Computed values

crystal	space group	case	functional	remark	result	experimental value
Ga4 S1 Se2 Te1	P3m1, #156	-	GW (G0W0@PBE)	-	calculated VBM–CBM gap 1.11 eV	-
ordered Ta0.5Nb0.5C	P-6m2, #187	-	DFT-PBE	without LO-TO splitting	highest phonon wavenumber at q = 0 (without LO–TO splitting) 671 cm⁻¹	-
stannite Cu2ZnGeSe4	-	+1.5% biaxial strain in the (001) plane	DFT-PBE	-	calculated VBM–CBM gap 0.00 eV	unstrained Cu2ZnGeSe4 (phase not stated): band gap 1.63 eV (direct)
F2 Sn1	P41212, #92	+2% biaxial strain in the (110) plane	DFT-PBE	-	strain-induced change in total energy 0.962 meV per atom; direction-averaged in-plane stress σ_ip (positive for tension) 0.357 GPa	-
face-centered cubic Mg	-	-	PBE+SOC	-	elastic stiffness constant C44 24.73 GPa; Poisson's ratio (Voigt–Reuss–Hill average) 0.300; polycrystalline longitudinal sound velocity 5.786 km s⁻¹; polycrystalline transverse sound velocity 3.094 km s⁻¹; Debye temperature from elastic wave velocities 362.3 K	Mg (P63/mmc): Poisson's ratio 0.29 (isotropic), longitudinal speed of sound 5790 m/s, or 5.79 km/s (ultrasonic), transverse speed of sound 3.05 km/s (polycrystal, 295 K), Debye temperature 330 K (average value)
ordered Sn0.5Si0.5C	P3m1, #156	-	DFT-PBEsol	-	lowest zone-center optical phonon frequency (negative if imaginary) 81.95 cm⁻¹; ⟨ε_∞⟩ 8.371; static refractive index n(0) averaged over directions 2.893	-
Lu2 Mn12 P7	Pm, #6	-	DFT-PBE	-	lattice constant a 9.222 angstrom; b lattice parameter 3.575 angstrom; c 9.228 angstrom; β angle of the conventional unit cell 119.6 degrees	-
Bi1 Cr1 O3	R32, #155	-1% uniaxial strain along [0001]	DFT-PBEsol	-	volume per atom 12.6 A^3/atom	unstrained Bi1 Cr1 O3 (C2/c): volume 11.79 Å³/atom (130 K, diffraction)
ordered Sn0.5Si0.5O2	P21, #4	-	AM05	doubtful: it includes the strain energy of another functional's geometry	formation enthalpy -1.93 eV atom⁻¹	-
Fe1 In1 N1 P1	Pmm2, #25	-	DFT-PBE	-	near-Fermi-level density of states (DOS, window half-width ≈ 0.2 eV) 0.491 states/eV per atom	-
Ge6STe5	P1	-	SevenNet-0 (machine-learned potential)	without LO-TO splitting	highest phonon wavenumber at q = 0 (without LO–TO splitting) 210 cm⁻¹	-
Cr1 Mo1 Si2	P21, #4	-	DFT-PBEsol	doubtful	magnetization M 0.07 Bohr magnetons per atom	-
TiSn2Se6	C2/m	-	optB88-vdW	-	near-Fermi-level density of states (DOS, window half-width ≈ 0.2 eV) 0.327 states/eV per atom	-
fluorite SiO2	-	-	BKS (force field)	-	total energy with respect to the P43212 structure 749.7 meV per atom	-
S2 Te1 Zn3	P3m1, #156	-	DFT-PBEsol	-	elastic stiffness constant C33 124.2 GPa; elastic stiffness constant C44 24.91 GPa; Poisson's ratio (Voigt–Reuss–Hill average) 0.304; polycrystalline longitudinal sound velocity 4.649 km s⁻¹; polycrystalline transverse sound velocity 2.465 km s⁻¹; Debye temperature from elastic wave velocities 292.8 K	-
Li2TaNbO6	P4/m	-	DFT-PBE	-	volume per atom 11.6 A^3/atom	-
CoNi2Cu	P2/m	-3.6% biaxial strain in the (010) plane	LAK	-	magnetization M 0.81 Bohr magnetons per atom	-
K2SnBr6	P21/c	-1.5% biaxial strain in the (001) plane	DFT-r2SCAN	-	calculated E_g (direct) 2.200 eV	-
2H-GaSb	-	at 2 GPa	DFT-PBEsol	doubtful: the gap is so narrow that the bands may be crossed or inverted	calculated E_g (direct) 0.135 eV	GaSb (P63mc): band gap 0.84 eV (nanostructure, monochromated valence EELS onset)
TaVMoSi6	P2	-	DFT (LDA)	-	near-Fermi-level density of states (DOS, window half-width ≈ 0.2 eV) 0.402 states/eV per atom	-
ordered SnS0.5Se0.5	-	2D sheet, +2.4% uniaxial strain along a shortest lattice vector	DFT-PBE	-	strain-induced change in total energy 2.695 meV per atom; uniaxial membrane stress (negative in compression) 0.806 N/m	-
Mn1 N2 Si1	Pna21, #33	-0.5% biaxial strain in the (010) plane	PET-OMat-S (machine-learned potential)	-	strain-induced change in total energy 0.497 meV per atom; direction-averaged in-plane stress σ_ip (positive for tension) -1.397 GPa	-
Br3 Cs1 Tl1	Fm-3m, #225	on the lattice of CsTlCl3	revPBE	doubtful	near-Fermi-level density of states (DOS, window half-width ≈ 0.4 eV) 0.170 states/eV per atom	-
orthorhombic NaH2N	-	+4.5% uniaxial strain along [001], other dimensions held	PBEsol+D3(BJ)	-	average electron effective mass 0.40 m_0	-
Ir1 Ta1 Te4	-	2D sheet, -0.5% biaxial strain in its plane	PET-OMat-S+D3(BJ) (machine-learned potential)	-	strain-induced change in total energy 0.505 meV per atom; average in-plane stress (tensile positive) -0.422 N/m	-
Fe1 O4 Ta1	P2/c, #13	-	DFT-PBEsol	-	formation enthalpy -2.15 eV atom⁻¹	-
Mo1 Si4 Ti1	Amm2, #38	-	MS2	-	near-Fermi-level density of states (DOS, window half-width ≈ 0.2 eV) 0.506 states/eV per atom	-
Sn2Si3Ge5	R3m	-	SevenNet-l3i5 (machine-learned potential)	-	G_Hill 27.26 GPa; isotropic Young's modulus in the Voigt–Reuss–Hill (VRH) scheme 71.76 GPa	-
ordered W0.5Mo0.5O3	P21/m, #11	-	rev-vdW-DF2	-	directionally averaged hole effective mass (harmonic mean) 1.769 m_0	-
As1 Br1 Hg2	P3m1, #156	on the lattice of Cd2AsBr	DFT-PBE	-	near-Fermi-level density of states (DOS, window half-width ≈ 0.2 eV) 0.151 states/eV per atom; ⟨v_F⟩ 3.292 10⁵ m/s	-
Ba1 O6 Sr1 Ti1 Zr1	Pmm2, #25	+1.5% uniaxial strain along [001], other dimensions held	vdW-DF-C09	-	strain-induced change in total energy 2.058 meV per atom; longitudinal stress in uniaxial tension (+) or compression (−) 3.191 GPa	-
Al6 N5 P1	P31m, #157	-	PET-OMAD-S (machine-learned potential)	-	elastic stiffness constant C44 85.99 GPa; Poisson's ratio (Voigt–Reuss–Hill average) 0.267; polycrystalline longitudinal sound velocity 9.670 km s⁻¹; polycrystalline transverse sound velocity 5.455 km s⁻¹; Debye temperature from elastic wave velocities 794.9 K	-